Al3Nb3N8 [R-3m]
functional: optB88-vdW
computed smallest direct gap: 1.034 eV

trigonal LaLuY2O6 [P3m1, trigonal]
functional: HSE06@PBE
computed smallest direct gap: 6.076 eV

trigonal In4Te2SeS [P3m1, trigonal]
functional: SCAN
computed smallest direct gap: 0.284 eV

rhombohedral BiSbSe2Te [R3m, rhombohedral]
functional: r²SCAN+D3(BJ)
computed smallest direct gap: 0.579 eV
experiment: BiSbSe2Te (tetradymite solid solution, R-3m): band gap 0.3 eV (77 K, scanning tunneling spectroscopy)

monoclinic Na2Ag3Cl5 [C2/m, monoclinic]
functional: r²SCAN+D3(BJ)-ATM
computed smallest direct gap: 2.458 eV

CsRbAl2Cl6 [F-43m], on the lattice of CsRbTl2Cl6
functional: DFT (PBEsol)
computed smallest direct gap: 3.035 eV

WSe3 [P4/mbm], -0.75% biaxial strain in the (001) plane
functional: PBE+D3(BJ)
remark: doubtful: the gap is so narrow that the bands may be crossed or inverted
computed smallest direct gap: 0.362 eV

GaAlN2 [R3m], +6.75% shear strain between [11-20] and [1-100]
functional: PBE0@PBE
computed smallest direct gap: 4.371 eV

NbPO5 [P4/nmm], +6.75% shear strain between [001] and [100]
functional: HSE06@PBE
computed smallest direct gap: 5.635 eV

Sb4Se3Te3 [Pmn21], -1% biaxial strain in the (010) plane
functional: HSE06@PBE
computed smallest direct gap: 0.739 eV

beta-cristobalite silicon dioxide [I-42d, tetragonal], -0.5% biaxial strain in the (001) plane
functional: GLLB-SC
computed smallest direct gap: 10.10 eV
experiment: unstrained SiO2 (P42/mnm): optical gap 8.75 eV (single crystal, 290 K, optical absorption threshold)

orthorhombic ZrSi2O6 [C222, orthorhombic]
functional: HSEsol
computed smallest direct gap: 6.914 eV

cubic AlGe2TaO6 [Fm-3m, cubic], at 2.5 GPa
functional: HSE06@PBE
computed smallest direct gap: 3.187 eV

wurtzite GeC [P63mc], at 3 GPa
functional: GFN1-xTB (tight binding)
computed smallest direct gap: 3.193 eV

sinoite (disilicon dinitride oxide), +2% uniaxial strain along [001]
functional: GW (G0W0@PBE)
computed smallest direct gap: 6.908 eV

rhombohedral ordered Mg0.5Hg0.5Se [R3m, rhombohedral]
functional: DFT-LDA
remark: doubtful: the gap is so narrow that the bands may be crossed or inverted
computed smallest direct gap: 0.047 eV

zinc-blende CdTe [F-43m], +1% biaxial strain in the (110) plane, other dimensions held
functional: GW (G0W0@PBE)
computed smallest direct gap: 1.350 eV
experiment: unstrained CdTe (F-43m): band gap 1.5 eV (bulk)

tetragonal SrZnPF [P4/nmm, tetragonal]
functional: GW (G0W0@PBE)
computed smallest direct gap: 1.728 eV

tetragonal ordered Mg0.5Zn0.5O [P-4m2, tetragonal], -1% biaxial strain in the (001) plane
functional: PBEsol0
computed smallest direct gap: 4.415 eV
experiment: Mg0.5Zn0.5O (alloy, P63mc): band gap 4.5 eV (film)

tetragonal ordered Hf0.5Zr0.5O2 [P-4m2, tetragonal], -1.5% biaxial strain in the (001) plane
functional: GW (G0W0@PBE)
computed smallest direct gap: 6.073 eV

CuAu-ordered Al0.5Ga0.5As [P-4m2, tetragonal]
functional: HSE06@PBE
computed smallest direct gap: 2.016 eV

wurtzite lithium chloride
functional: HSE06@PBE
computed smallest direct gap: 7.296 eV
experiment: LiCl (Fm-3m): band gap 9.4 eV

orthorhombic Al3P2As [C222, orthorhombic], +2.4% biaxial strain in the (001) plane, other dimensions held
functional: HSE06@PBE
computed smallest direct gap: 2.119 eV

SnSi2O6 [C2], +1.5% uniaxial strain along [100]
functional: HSE06 hybrid DFT
computed smallest direct gap: 5.449 eV

tetragonal Pb2TiSnO6 [I4/m, tetragonal]
functional: HSE06 hybrid DFT
computed smallest direct gap: 3.462 eV

KSrCO3F [P-6m2], +2% biaxial strain in the (0001) plane, other dimensions held
functional: HSE06@PBE
computed smallest direct gap: 5.723 eV
experiment: unstrained KSrCO3F (P-6m2): optical gap 6.36 eV (single crystal, UV transmission cut-off wavelength)

hexagonal SnZnS2 [P-6m2, hexagonal], on the lattice of PbZnS2
functional: HSE06@PBE
computed smallest direct gap: 1.249 eV

trigonal Na2PdC2 [P-3m1, trigonal], -1% biaxial strain in the (0001) plane
functional: DFT (PBEsol)
computed smallest direct gap: 0.795 eV
experiment: unstrained Na2PdC2 (P-3m1): smallest direct gap 2.09 eV (powder, diffuse reflectance)

cubic Ca3AsSb [Pm-3m, cubic], on the lattice of Ca3AsBi
functional: DFT (PBEsol)
computed smallest direct gap: 0.382 eV

BiTeCl [P63mc], +1.6% biaxial strain in the (0001) plane
functional: PBE+D3(BJ)
computed smallest direct gap: 1.095 eV
experiment: unstrained BiTeCl (polar hexagonal layered, P63mc): band gap 0.7 eV (optical spectroscopy)

hexagonal In2PCl [P-6m2, hexagonal]
functional: LDA (VWN)
computed smallest direct gap: 0.692 eV

tetragonal SnZnO2 [P4/nmm, tetragonal]
functional: rSCAN
computed smallest direct gap: 1.244 eV